{"formula": "E-phase NiSiTi", "xc": "WC", "V/N [Å3/atom]": 13, "observed": "volume 13.19 Å³/atom (diffraction)"}
{"formula": "Ga4SSe3", "sg": "P3m1, trigonal", "xc": "PBE+D3(BJ)", "V/N [Å3/atom]": 24}
{"formula": "Na3As", "sg": "Fm-3m", "xc": "r2SCAN+D3(BJ)", "V/N [Å3/atom]": 21, "observed": "Na3As (P63/mmc): volume 25.17 Å³/atom (diffraction)"}
{"formula": "HfSe8Zr3", "sg": "P-3m1, trigonal", "xc": "optB88-vdW", "V/N [Å3/atom]": 26}
{"formula": "Al4Fe4Ti3", "sg": "Immm, orthorhombic", "xc": "DFT (PBE)", "V/N [Å3/atom]": 14}
{"formula": "CdZn4O5", "sg": "I-4m2", "xc": "SevenNet-0 (machine-learned potential)", "V/N [Å3/atom]": 13}
{"formula": "Co3Ru4", "sg": "R-3m, rhombohedral", "xc": "PET-OMat-S (machine-learned potential)", "V/N [Å3/atom]": 13}
{"formula": "SrZrO3", "sg": "Pnma", "xc": "MACE-MPA-0 (machine-learned potential)", "V/N [Å3/atom]": 14, "observed": "volume 13.79 Å³/atom (diffraction)"}
{"formula": "Bi4BrO4P", "sg": "C2/m, monoclinic", "xc": "DFT (PBEsol)", "V/N [Å3/atom]": 19}
{"formula": "Cu3MgO4", "sg": "Pm, monoclinic", "xc": "DFT (PBEsol)", "V/N [Å3/atom]": 11}
{"formula": "CaLiO2", "sg": "P4/mmm, tetragonal", "xc": "SevenNet-0 (machine-learned potential)", "V/N [Å3/atom]": 12}
{"formula": "AlC2Ti3", "sg": "P63/mmc, hexagonal", "xc": "PET-OMat-S (machine-learned potential)", "V/N [Å3/atom]": 13}
{"formula": "AgAlRhRu", "sg": "F-43m, cubic", "xc": "DFT (PBE)", "V/N [Å3/atom]": 15}
{"formula": "BiLi2NbO6", "sg": "R3, rhombohedral", "case": "biaxially strained by +4.5% in the (0001) plane", "xc": "MACE-MPA-0 (machine-learned potential)", "V/N [Å3/atom]": 13}
{"formula": "Sr2ZrRuO6", "sg": "I4/m", "case": "+3.6% uniaxial strain along [100]", "xc": "DFT (PBEsol)", "V/N [Å3/atom]": 13}
{"formula": "Al2As3Ga3Sb2", "sg": "I-4m2, tetragonal", "case": "at a pressure of 3 GPa", "xc": "DFT (PBEsol)", "V/N [Å3/atom]": 25}
{"formula": "Cr3Si-type Nb3Pt", "case": "+1% [110] uniaxial strain", "xc": "DFT (PBEsol)", "V/N [Å3/atom]": 17, "observed": "unstrained Nb3Pt (Pm-3n): volume 17.13 Å³/atom (diffraction)"}
{"formula": "CTi", "sg": "P63/mmc, hexagonal", "xc": "DFT (PBE)", "V/N [Å3/atom]": 12, "observed": "CTi (Fm-3m): volume 10.13 Å³/atom (diffraction)"}
{"formula": "AlGa3N2P2", "sg": "P3m1, trigonal", "xc": "DFT (PBEsol)", "V/N [Å3/atom]": 15}
{"formula": "AlGa2N3", "sg": "Immm, orthorhombic", "case": "-1% [001] uniaxial strain", "xc": "r2SCAN meta-GGA", "V/N [Å3/atom]": 9}
{"formula": "δ-WN", "sg": "P-6m2", "case": "+1% biaxial strain in the (0001) plane", "xc": "DFT (PBE)", "V/N [Å3/atom]": 10, "observed": "unstrained WN (P-6m2): volume 10.23 Å³/atom (diffraction)"}
{"formula": "Hf2O5Sr2Te", "sg": "I422, tetragonal", "case": "at a pressure of 2 GPa", "xc": "DFT (PBEsol)", "V/N [Å3/atom]": 16}
{"formula": "N2Ti2Zn", "sg": "P4mm, tetragonal", "xc": "PET-OMAD-S (machine-learned potential)", "V/N [Å3/atom]": 15}
{"formula": "NiSi", "sg": "Pmmn, orthorhombic", "case": "+1.2% [010] uniaxial strain", "xc": "DFT (PBEsol)", "V/N [Å3/atom]": 11, "observed": "unstrained NiSi (Pnma): volume 12.09 Å³/atom (diffraction)"}